Computed values

CdF6Pb (R-3, rhombohedral) was studied in r²SCAN (remark: without LO-TO splitting), where its highest Γ-point phonon frequency equals 537 cm⁻¹.

lutetium tellurate (P4_2/mnm, tetragonal) was studied in HSE06 (remark: without LO-TO splitting), where its highest Γ-point phonon frequency equals 781 cm⁻¹.

Within HSE06, germanium dichloride (Pnma, orthorhombic) is found to have a theoretical bandgap of 3.87 eV.

Within r²SCAN, wurtzite gallium phosphide is found to have a cell volume per atom of 20.3 A^3/atom. Experimentally, GaP (F-43m) has a volume of 20.24 Å³/atom (diffraction).

MgGeN2 (Pmc21) was studied in r²SCAN, where its formation enthalpy equals -0.70 eV per atom.

sodium tetraiodoaluminate (I-4, tetragonal) was studied in r2SCAN+rVV10, where its lowest optical phonon frequency at Γ equals 23 cm⁻¹ and its max. Gamma-point phonon frequency (incl. LO/TO splitting) equals 357 cm⁻¹.

La3NOSe2 (C2/m, monoclinic) was studied in HSE06, where its magnetic moment equals 0.00 μ_B/atom.

Within r²SCAN, AlCaZn (Pnma, orthorhombic) is found to have a fraction of incident solar radiation absorbed by a flat surface of 39 %, a localised surface plasmon Q factor (−ε1/ε2) for 250 nm light of 0.60, a R at 250 nm of 48 %, a luminous transmittance in daylight (10 nm film) of 20 % and a reflectance difference between polarizations at 250 nm of 14 points.

Within r2SCAN+rVV10, Tl18VO4(PO4)5 (P3) is found to have a cell volume per atom of 18.7 A^3/atom.

Within HSE06+D3, iridium trioxide (Cmcm, orthorhombic) is found to have a magnetic moment of 0.00 μ_B/atom.

Within r²SCAN, CsF5Pb2 (I4/mmm, tetragonal) is found to have an Eg^dir (r2SCAN starting bands) of 4.12 eV.

Within r2SCAN+rVV10, LaBiO3 (Pnma) is found to have a ρ of 8.05 g/cc, a formation energy ΔEcp relative to the most competing phases of 128 meV per atom and a cohesion energy of 5.52 eV per atom.

BaBr4K2 (I-42d, tetragonal) was studied in G0W0 from r2SCAN, before the exciton, where its theoretical QP gap Eg (G₀W₀, no e–h interaction) equals 7.15 eV.

GaO3Rh (P6_3/mmc, hexagonal) was studied in Slack's formula on r2SCAN's elastic constants, where its lattice thermal conductivity at room temperature from the Slack model equals 13.7 W/m-K.

CeInNSe2 (P4/nmm, tetragonal) was studied in r²SCAN, where its wave-like tunneling fraction of the lattice thermal conductivity at room temperature from the Boltzmann transport equation with r2SCAN equals 8 %, its lattice thermal conductivity anisotropy ratio κ_max/κ_min at room temperature (BTE, r2SCAN) equals 4.23, its minimum over directions of the lattice thermal conductivity κl at room temperature from r2SCAN Boltzmann transport equals 0.70 W/m-K, its r2SCAN BTE mode-averaged phonon linewidth normalized by frequency at room temperature equals 4.9 %, its largest eigenvalue of κ_lat (r2SCAN, phonon BTE, T = 300 K) equals 2.98 W/m-K and its mean free path above which phonons carry half of the heat at room temperature (Boltzmann transport, r²SCAN) equals 4.2 nm.

KO2Y (R-3m, rhombohedral) was studied in DD-r2SCANH with spin-orbit coupling, where its DD-r²SCANH Eg(min. direct) − Eg(fundamental) equals 0.20 eV.